First-principles data

Compound & Space group & Case & experiment & Method & Remark & Result \\
\hline
hcp nickel & - & - & Ni (fcc, Fm-3m): ordered moment 0.6 μB (for Ni, 0 K, neutron diffraction) & revPBE & - & electronic density of states near the Fermi level (within about 0.2 eV) 1.956 states/eV per atom; spin polarisation of the electronic states near the Fermi level -83.16 %; largest local spin magnetic moment μ_spin 0.676 μB \\
bismuth aluminum iron oxide (Bi2AlFeO6) & R3 & - & - & HSEsol & not the ground state & largest local spin magnetic moment μ_spin 4.184 μB \\
elemental sulfur & Pm-3m & +0.5% uniaxial strain along [111] & - & PBE & - & electronic density of states near the Fermi level (within about 0.2 eV) 0.469 states/eV per atom; average electron speed at the Fermi level 14.68 10⁵ m/s \\
TiB & Pnma & -0.5% biaxial strain in the (001) plane & - & PET-OMat-S (machine-learned potential) & - & E_strain 0.790 meV/atom; mean biaxial stress (tension positive) -2.404 GPa \\
beta-trigermanium tetranitride & - & -0.5% biaxial strain in the (0001) plane & unstrained Ge3N4 (hexagonal): density 5.25 g/cm³ (powder, 298 K); unstrained Ge3N4 (β, P63/m): a = 8.032, c = 3.078 Å & PBE & - & unit-cell edge length a 8.116 angstrom; cell length c 3.131 angstrom; ρ 5.093 g cm⁻³; average nearest-neighbor distance 1.856 angstrom; minimum first-shell distance around N 1.852 angstrom; longest center-to-vertex distance in the N coordination polyhedron 1.865 angstrom \\
barium scandium tantalum oxide (Ba2ScTaO6) & P4/mmm & - & - & SevenNet-0 (machine-learned potential) & - & V/N 14.4 A^3/atom \\
yttrium scandium tantalum oxide (YScTa2O8) & P2 & - & - & PBE & doubtful: it includes the strain energy of another functional's geometry & formation energy from the elements -3.19 eV/atom \\
Zn2SeTe & R3m & +2% uniaxial strain along [0001], other dimensions held & - & PBEsol & - & wavenumber of the lowest-lying optical phonon at the Brillouin zone centre (negative if imaginary) 48.05 cm⁻¹ \\
indium(II) telluride & R3m & - & InTe (I4/mcm): band gap 0.22 eV (polycrystal, optical absorption) & r2SCAN+D4 & - & theoretical band-gap energy 0.53 eV \\
iron nickel silicide (FeNiSi2) & Pmn2_1 & - & - & PBEsol & - & V/N 11.6 A^3/atom \\
intermetallic ZrIr4Ag & F-43m & - & - & AM05 & - & theoretical band-gap energy 0.00 eV \\
HfTiSn2S8 & C2/m & - & - & PET-MAD-S 1.6 (machine-learned potential) & - & V/N 22.7 A^3/atom \\